Calculated properties

formula, space group, system, theory, remark, result, lab value
Li2WO3(TeO3), P21/c, on the r2SCAN structure, PBE0, -, computed smallest direct gap 5.67 eV, -
antiferroelectric orthorhombic NaNbO3, Pbcm, -, SCAN, -, computed smallest direct gap 2.95 eV, "smallest direct gap = 4.45 eV (295 K, spectroscopic ellipsometry)"
wurtz-stannite Li2CdGeS4, -, -, SCAN, -, length of lattice vector a 7.755 Å; b-axis length 6.833 Å; cell parameter along the c axis 6.394 Å, "a = 7.737, b = 6.85, c = 6.369 Å (single crystal, 295 K, single-crystal X-ray diffraction, on the paper's own axes)"
cubic Sr(NO3)2, Pa-3, -, rev-vdW-DF2, -, isotropic shear modulus 13.4 GPa; isotropic modulus of elasticity E 35.8 GPa; isotropic Poisson's ratio 0.333; C11 46.2 GPa; C12 30.3 GPa; C13 30.3 GPa, "shear modulus = 13.8 GPa (298 K, Hill average of single-crystal elastic constants), Young's modulus = 30.9 GPa (293 K, Hill average of single-crystal elastic constants), Poisson's ratio = 0.302 (298 K, Hill average of single-crystal elastic constants), C11 = 42.55 GPa (cubic, single crystal, 293 K), C12 = 29.21 GPa (293 K, ultrasonic)"
double perovskite Ca2InNbO6, -, -, r²SCAN0, -, length of lattice vector a 5.487 Å; b-axis length 5.684 Å; cell parameter along the c axis 9.607 Å; unit cell parameter beta 124.98 °, -
CePt, Cmcm, -, r²SCAN0, -, atomic volume 24.6 A^3/atom, volume = 23.78 Å³/atom (diffraction)
orthorhombic PbFeO(BO3), Pnma, -, PBE+D3, D3 may have made this false, compression modulus 68 GPa, -
Nd10OSe14, I41/acd, -, MS2, -, length of lattice vector a 15.599 Å; cell parameter along the c axis 20.622 Å, "a = 15.598, c = 20.629 Å (293 K, diffraction)"
monoclinic AlVTe2O8, P21/c, -, rev-vdW-DF2, -, length of lattice vector a 7.891 Å; b-axis length 4.836 Å; cell parameter along the c axis 17.625 Å; unit cell parameter beta 113.18 °, "a = 7.935 Å (298 K, X-ray diffraction, on the paper's own axes)"
hcp Hf, -, -, r²SCAN+rVV10, -, speed of sound for longitudinal waves 3.83 km/s; speed of sound (shear) 2.16 km/s; θD 255 K, "longitudinal speed of sound = 3671 m/s (hcp, 293 K), transverse speed of sound = 2000 m/s (hcp), Debye temperature = 252 K (compiled low-temperature limit)"
tetragonal UB4, P4/mbm, -, PBE+D3, -, length of lattice vector a 6.965 Å; cell parameter along the c axis 3.916 Å, "a = 7.075, c = 3.979 Å (diffraction)"
orthorhombic K2CuNbS4, Fddd, based on the r²SCAN-rVV10 crystal structure, HSE, -, computed bandgap energy 2.98 eV, -
beta-MnB, -, -, revPBE, -, atomic volume 8.5 A^3/atom, "volume = 8.59 Å³/atom (300 K, diffraction)"
orthorhombic PrScO3, Pnma, -, BEEF-vdW, -, length of lattice vector a 5.859 Å; b-axis length 8.127 Å; cell parameter along the c axis 5.659 Å, "a = 5.78, b = 8.024, c = 5.607 Å (orthorhombic perovskite, Pnma setting, powder X-ray diffraction, on the paper's own axes)"
hexagonal Yb2Ni12P7, P-6, -, PBE+U, -, speed of sound for longitudinal waves 5.28 km/s; speed of sound (shear) 2.70 km/s; θD 384 K, -
B1 MgS, -, -, r²SCANh, "of the electrons alone, at long wavelengths", refractive index 2.19; birefringence δ 0.000, "refractive index = 2.272 (halite type, at 589 nm)"
orthorhombic Sr2Si5N8, Pmn21, geometry: r2SCAN, HSE, -, computed bandgap energy 4.46 eV, "optical gap = 4.4 eV (approximate, reflection spectrum)"
DyFeO3, Pnma, -, r²SCAN+D3, 4f moments left out, spin moment at the Fe site 3.79 μB, -
CaTi2O4-type MgCr2O4, -, -, r²SCAN+D3, -, atomic volume 9.2 A^3/atom, MgCr2O4 (Fd-3m): volume = 10.33 Å³/atom (diffraction)
HgCr2S4, Fd-3m, -, PBE0, -, spin moment at the Cr site 2.86 μB, "ordered moment = 2.7 μB (for Cr, 1.5 K, neutron powder diffraction)"
cubic FeO, Fm-3m, -, optB88-vdW, -, heat of formation -1.10 eV atom⁻¹, "formation enthalpy = -266.5 kJ/mol (wustite, NaCl type, 298 K)"
hexagonal TaSi2, -, -, "PET-MAD (a learned potential that was trained on r²SCAN), at its own relaxed structure and not DFT's", -, heat of formation -0.46 eV atom⁻¹, formation enthalpy = -28 kcal/mol (approximate value)
zircon-type YVO4, -, -, optB86b-vdW, -, heat of formation -3.21 eV atom⁻¹, -
CoP, Pnma, -, r²SCAN0, in its own antiferromagnetic order, magnetization M 0.00 Bohr magnetons per atom, -